Calculations on TaNb2Si2 (space group P4/mbm) with MS2 yield an average volume per atom of 15.6 A^3/atom.
With DFT (PBEsol), we obtain for Sr2SiO4 (space group I4/mmm) a polarization-averaged long-wavelength refractive index of 1.962 and a linear birefringence (e-ray index minus o-ray index) of -0.011. In the lab, Sr2SiO4 (P21/c) shows a refractive index of 1.732 (at 589 nm, middle principal value, immersion).
With HSE06 hybrid DFT, we obtain for Ba3CdSn2O8 (space group Pm) (remark: doubtful: it includes the strain energy of another functional's geometry) a formation energy from the elements of -2.02 eV per atom.
Calculations on Sn7C (space group P-43m) with DFT (PBEsol) yield a softest optical mode frequency at q = 0 (negative if unstable) of 35.79 cm^-1.
Calculations on ordered Sn0.25Ge0.75 (space group R3m) ((0001) in-plane biaxial strain of +1%, no out-of-plane cell relaxation) with DFT (PBEsol) yield an average DOS within approximately ±0.2 eV of the Fermi level of 0.075 states/eV per atom, an E(ε) − E(0) of 2.277 meV per atom and an average in-plane stress (tensile positive) of 1.376 GPa.
With HISS, we obtain for KAuC2 (space group P42/mmc) a calculated direct band gap of 3.212 eV.
With PET-OMat-S (machine-learned potential), we obtain for Ca2MgBiAs (space group Cmc21) a Voigt–Reuss–Hill shear modulus of 25.53 GPa, an isotropic Young's modulus in the Voigt–Reuss–Hill (VRH) scheme of 62.27 GPa, a Poisson's ratio (Voigt–Reuss–Hill average) of 0.220, a longitudinal sound velocity v_l (polycrystalline) of 3.952 km/s, a S-wave velocity of the polycrystalline material of 2.369 km/s and an elastic-constant Debye temperature T_D of 255.9 K.
Calculations on Be3Zn3Te4Se2 (space group P1) with DFT (PBEsol) (remark: doubtful: it relaxed to a cell whose proportions differ from the given one's by over 8%) yield an average volume per atom of 23.1 A^3/atom.
Calculations on TaRhCo4 (space group F-43m) with HSE06 hybrid DFT (remark: doubtful) yield a formation energy from the elements of -0.24 eV per atom.
With BEEF-vdW, we obtain for LaAuTe2 (space group Pnnm) an average volume per atom of 36.0 A^3/atom.
With PET-OMAD-S (machine-learned potential), we obtain for Al2Si2AsP (space group Cm) an average volume per atom of 21.2 A^3/atom.
Calculations on HgZnTe2 (space group P-4m2) with HSE06 hybrid DFT yield a calculated direct band gap of 0.816 eV.
With r2SCAN meta-GGA, we obtain for BeZnSe2 (space group R3m) (uniaxial strain ∥ [0001]: +3%) a mean transverse normal strain of -0.625 %.
Calculations on HfTi5Mo2Ga4 (space group C2/m) ((001) in-plane biaxial strain of +2.4%) with r2SCAN meta-GGA yield an average volume per atom of 16.6 A^3/atom.
Calculations on Hf2Pb (space group I4/mmm) with PET-OMat-S (machine-learned potential) yield a softest optical mode frequency at q = 0 (negative if unstable) of 113.6 cm^-1.
With MACE-MPA-0 (machine-learned potential), we obtain for Ga2Al3P3As2 (space group R3m) (remark: without LO-TO splitting) a highest optical phonon frequency at Γ of 433 cm^-1.
Calculations on Sn3Ge5 (space group Cm) (+3% biaxial strain in the (001) plane) with optB88-vdW yield a calculated electronic band gap of 0.00 eV.
With DD-RSH-CAM, we obtain for K2CsOBr (space group P4/mmm) a calculated direct band gap of 3.049 eV.
With MACE-MPA-0 (machine-learned potential), we obtain for AcLuSe3 (space group Cmcm) an average volume per atom of 28.2 A^3/atom.
Calculations on Sc3As2S (space group Immm) ((100) in-plane biaxial strain of -3%, no out-of-plane cell relaxation) with PET-MAD-S 1.6 (machine-learned potential) yield a softest optical mode frequency at q = 0 (negative if unstable) of 107.2 cm^-1.
Calculations on Ga2PN (space group P4/mmm) with r2SCAN meta-GGA (remark: doubtful: the cell and its end members may not have kept one structure) yield a mixing enthalpy with respect to Fm-3m GaN and Fm-3m GaP of 435.9 meV per atom.
Calculations on BN (space group F-43m) with PBEsol+D3 yield a calculated electronic band gap of 4.37 eV. Measurements on it find a band gap of 6.0 eV (cubic (zincblende), indirect).
Calculations on TiAgAl2 (space group P4mm) with LAK (remark: doubtful: it includes the strain energy of another functional's geometry) yield a formation energy from the elements of -0.03 eV per atom.
With DFT (PBEsol), we obtain for Cu2InBSe4 (space group I-4) an elastic-constant Debye temperature T_D of 282.7 K.